DFT results

Q: What does DFT-HSE06 give for a neutral vacant Pb site in Mg1 Pb2 Se4 Sn1 [P-1, no. 2] (simulation box of 32 atoms)?
A: The computed maximum gap around the Fermi energy is 0.535 eV and the computed energy of the lowest unoccupied state relative to the highest occupied state is 0.535 eV.

Task: estimate the DFT-HSE06 result for spinel ZnGa2O4.
Answer: computed maximum gap around the Fermi energy 4.404 eV and computed energy of the lowest unoccupied state relative to the highest occupied state 4.404 eV

Task: estimate the DFT-HSE06 result for Rb2Sb2SSe3 [P1].
Answer: computed maximum gap around the Fermi energy 2.221 eV and computed energy of the lowest unoccupied state relative to the highest occupied state 2.221 eV

Task: estimate the DD-PBE0 result for Te substituting for S (next to 2 Cu and 1 V) in Cu2 Rb1 S4 V1 [Ama2, no. 40] (substitution level 1/16).
Answer: computed maximum gap around the Fermi energy 2.398 eV and computed energy of the lowest unoccupied state relative to the highest occupied state 2.398 eV
When undoped Cu2 Rb1 S4 V1 (Ama2) is measured, the band gap is 1.45 eV (optical measurement).

Task: estimate the DFT-r2SCAN result for Se substituting for P (site 1 of 4) in In2PAs [Cm] (1 in 8).
Answer: computed maximum gap around the Fermi energy 0.347 eV and computed energy of the lowest unoccupied state relative to the highest occupied state 0.000 eV

Task: estimate the DFT-PBEsol result for F substituting for O (next to 1 Hf and 2 Sn) in Hf2SnGeO8 [Pmmm] (1 in 24).
Answer: computed maximum gap around the Fermi energy 1.593 eV and computed energy of the lowest unoccupied state relative to the highest occupied state 0.000 eV

Q: What does PBEsol+D3(BJ) give for neutral Ga on the Li site (site 1 of 2) in Cs2 Ga1 Li3 O4 [Ibam, no. 72] (simulation box of 40 atoms)?
A: The computed maximum gap around the Fermi energy is 1.963 eV and the computed energy of the lowest unoccupied state relative to the highest occupied state is 1.963 eV.

Q: What does DFT-HSE06 give for Sn substituting for P in Al8 As6 P1 Sb1 [Pmm2, no. 25] (substitution level 1/4)?
A: The computed maximum gap around the Fermi energy is 0.898 eV and the computed energy of the lowest unoccupied state relative to the highest occupied state is 0.000 eV.

Task: estimate the DFT-HSE06 result for the neutral Sc self-interstitial in Sc2 Se3 [R-3, no. 148] (simulation box of 40 atoms).
Answer: computed maximum gap around the Fermi energy 1.423 eV and computed energy of the lowest unoccupied state relative to the highest occupied state 0.000 eV
Measurements on undoped Sc2 Se3 (Fddd) find a band gap of 2.13 eV.

Task: estimate the SCAN result for H2 Hf1 Se2 [P-1, no. 2].
Answer: computed maximum gap around the Fermi energy 0.977 eV and computed energy of the lowest unoccupied state relative to the highest occupied state 0.977 eV

Q: What does DSH give for Te substituting for S in K2 Mo1 O2 S2 [C2/c, no. 15] (substitution level 1/8)?
A: The computed maximum gap around the Fermi energy is 3.614 eV and the computed energy of the lowest unoccupied state relative to the highest occupied state is 3.614 eV.

Q: What does SCAN0 give for neutral Hf on the vanadium site in Hf1 O4 V1 [P2/c, no. 13] (simulation box of 24 atoms) (remark: doubtful)?
A: The computed maximum gap around the Fermi energy is 3.976 eV.

Q: What does DFT-HSE06 give for Ge substituting for Mg in LiNbO3-type MgTiO3 [R3c, no. 161] (substitution level 1/8)?
A: The computed maximum gap around the Fermi energy is 2.651 eV and the computed energy of the lowest unoccupied state relative to the highest occupied state is 2.651 eV.
Experiment gives undoped MgTiO3 (R-3) a band gap of 3.7 eV (298 K).

Task: estimate the DSH result for N substituting for O in Cd1 Cu2 O4 [I41/a, no. 88] (substitution level 1/16) (remark: doubtful: the cells may be in different spin or electronic states, so their differences needn't come from the stated change).
Answer: computed maximum gap around the Fermi energy 1.130 eV, computed energy of the lowest unoccupied state relative to the highest occupied state 1.130 eV and largest on-site spin moment 1.194 μB

Task: estimate the DFT (LDA) result for Al1 Ga4 P3 Sb2 [Cm, no. 8].
Answer: computed maximum gap around the Fermi energy 0.497 eV and computed energy of the lowest unoccupied state relative to the highest occupied state 0.497 eV

Q: What does DFT-HSE06 give for ordered ZnSe0.5Te0.5 [P3m1, no. 156]?
A: The computed maximum gap around the Fermi energy is 1.467 eV and the computed energy of the lowest unoccupied state relative to the highest occupied state is 1.467 eV.
Experiment gives ZnSe0.5Te0.5 (alloy, F-43m) a band gap of 2.12 eV.

Q: What does MS-PBEl give for P substituting for Cd in ilmenite CdSnO3 [R-3, no. 148] (substitution level 1/8) (remark: doubtful)?
A: The computed maximum gap around the Fermi energy is 0.892 eV.
Measurements on undoped CdSnO3 (ilmenite, R-3) find a band gap of 3.07 eV.

Task: estimate the DD-PBE0 result for the neutral Li interstitial in Br6 Cs1 Na1 Pb2 [R3, no. 146] (simulation box of 30 atoms) (remark: doubtful).
Answer: computed maximum gap around the Fermi energy 2.196 eV

Q: What does DFT-HSE06 give for a neutral vacant S site (6-fold site) in Ba1 Cs2 S4 Sn2 [C2/m, no. 12] (simulation box of 27 atoms)?
A: The computed maximum gap around the Fermi energy is 1.006 eV and the computed energy of the lowest unoccupied state relative to the highest occupied state is 1.006 eV.

Q: What does DFT-HSE06 give for Se substituting for Sn in stannite-type Cu2ZnSnS4 (substitution level 1/4)?
A: The computed maximum gap around the Fermi energy is 0.846 eV and the computed energy of the lowest unoccupied state relative to the highest occupied state is 0.846 eV.

Q: What does evGW0@r²SCAN give for Zn substituting for Cd in wurtzite-stannite Cu2CdSnS4 (substitution level 1/4) (remark: doubtful)?
A: The computed maximum gap around the Fermi energy is 0.368 eV.
Experimentally, undoped Cu2CdSnS4 (I-42m) has a band gap of 1.41 eV.

Task: estimate the DFT-r2SCAN result for Al1 As3 Ga1 In1 [P3m1, no. 156].
Answer: computed maximum gap around the Fermi energy 0.574 eV and computed energy of the lowest unoccupied state relative to the highest occupied state 0.574 eV

Q: What does DFT-HSE06 give for Re substituting for Sb (5-fold site) in stibnite Sb2S3 [Pnma, no. 62] (substitution level 1/16)?
A: The computed maximum gap around the Fermi energy is 0.807 eV, the computed energy of the lowest unoccupied state relative to the highest occupied state is 0.807 eV, the total spin moment ms of the cell is 2 μB and the largest on-site spin moment is 1.208 μB.
In experiments on undoped Sb2S3 (Pnma), the band gap is 1.63 eV (300 K, direct).

Q: What does DFT-HSE06 give for Mo substituting for Cu in chalcopyrite CuBS2 (substitution level 1/10)?
A: The computed maximum gap around the Fermi energy is 0.748 eV, the computed energy of the lowest unoccupied state relative to the highest occupied state is 0.732 eV, the total spin moment ms of the cell is 1 μB and the largest on-site spin moment is 0.578 μB.
Experiment gives CuBS2 (I-42d) an optical gap of 3.61 eV (at an unstated temperature, by diffuse reflectance, on a powder).

Task: estimate the HSE06+D3(BJ) result for the neutral S self-interstitial in Ga1 In7 S2 Se6 [P3m1, no. 156] (simulation box of 48 atoms).
Answer: computed maximum gap around the Fermi energy 1.412 eV and computed energy of the lowest unoccupied state relative to the highest occupied state 1.412 eV

Task: estimate the MS0 result for the neutral Cu interstitial in Cd5 Se1 Te5 Zn1 [Cm, no. 8] (simulation box of 36 atoms).
Answer: computed maximum gap around the Fermi energy 0.554 eV and computed energy of the lowest unoccupied state relative to the highest occupied state 0.000 eV

Q: What does DFT-HSE06 give for Cu substituting for Ga (site 2 of 2) in beta-Ga2Se3 [Cc] (1 in 12)?
A: The computed maximum gap around the Fermi energy is 1.403 eV and the computed energy of the lowest unoccupied state relative to the highest occupied state is 0.000 eV.
In experiments on undoped Ga2Se3 (β, Cc), the band gap is 1.98 eV (300 K, electrical).

Task: estimate the DD-r²SCANH result for S substituting for Se (site 2 of 4) in ordered In0.5Ga0.5Se [P-6m2, no. 187] (substitution level 1/24).
Answer: computed maximum gap around the Fermi energy 1.614 eV and computed energy of the lowest unoccupied state relative to the highest occupied state 1.614 eV

Task: estimate the HLE16 result for a neutral vacant In site (site 2 of 2) in In3 N8 Sc4 Y1 [P2/m, no. 10] (simulation box of 32 atoms).
Answer: computed maximum gap around the Fermi energy 1.020 eV and computed energy of the lowest unoccupied state relative to the highest occupied state 0.000 eV

Q: What does DFT-HSE06 give for Si substituting for N in cubic Cu3N (x_Si = 11.1%)?
A: The computed maximum gap around the Fermi energy is 0.314 eV, the computed energy of the lowest unoccupied state relative to the highest occupied state is 0.293 eV, the total spin moment ms of the cell is 1 μB and the largest on-site spin moment is 0.160 μB.
Measurements on undoped Cu3N (anti-ReO3, Pm-3m) find an optical gap of 1.92 eV (UV-vis absorption).

Task: estimate the mBJ result for B substituting for Be in behoite (BeH2O2) (substitution level 1/8).
Answer: computed maximum gap around the Fermi energy 7.156 eV and computed energy of the lowest unoccupied state relative to the highest occupied state 0.000 eV

Q: What does DFT-HSE06 give for Ni substituting for Zn (site 2 of 2) in ordered Mg0.2Zn0.8O [Immm, no. 71] (substitution level 1/20)?
A: The computed maximum gap around the Fermi energy is 3.152 eV, the computed energy of the lowest unoccupied state relative to the highest occupied state is 3.152 eV, the total spin moment ms of the cell is 2 μB and the largest on-site spin moment is 1.737 μB.
Measurements on Mg0.2Zn0.8O (alloy, wurtzite, P63mc) find an optical gap of 3.75 eV (film, 300 K, nominal composition, Mg fraction 0.1725 by EDX, Tauc plot of absorption).